First-principles data

[PBE] hexagonal WC in P-6m2, O substituting for C, under +0.5% of biaxial strain in the (0001) plane, 1 in 18: density of states within about 0.4 eV of the Fermi energy = 0.111 states/eV per atom
[r2SCAN] zinc-blende ZnS in F-43m, (110) surface, 11.4 Å film: average nearest-neighbor distance = 2.288 Å, film thickness (nucleus to nucleus) = 9.792 Å, minimum atomic pair distance r_min = 2.251 Å
[r2SCAN] In2GaN2As in Imm2, (010) facet, 7.5 Å film: vacuum work function = 4.2 eV
[PBEsol] magnesium cobalt sulfide MgCo2S4 in Fd-3m, Cu_i^0, 28-atom cell (remark: doubtful: the moment doesn't fit the electron count, so bands are partly filled on this k-mesh): total spin moment ms of the cell = 0.655 Bohr magnetons, max. atomic spin moment ms = 0.361 Bohr magnetons
[PBEsol] rhombohedral LiNbO3 in R3c: orientationally averaged electronic relative permittivity εr,∞ = 5.483, zero-frequency electronic refractive index (directional average) = 2.341, birefringence (ne − no) = -0.036 [experiment: electronic permittivity = 4.5 (single crystal, at 1060 nm, square of refractive index at 1.06 um), refractive index = 2.2 (at 1550 nm), size of the birefringence = 0.086 (single crystal, at 633 nm)]
[rSCAN] C, P substituting for C in a sheet, 3.12% P: ionization potential (IP) = 4.6 eV
[PBEsol] pyrite-type PdSb2: average volume per atom = 23 A^3/atom [experiment: volume = 22.45 Å³/atom (diffraction)]
[r²SCAN+rVV10] CoAuC2Se2 in Pc, (010) facet, 5.6 Å film: conduction band minimum below the vacuum level = 4.5 eV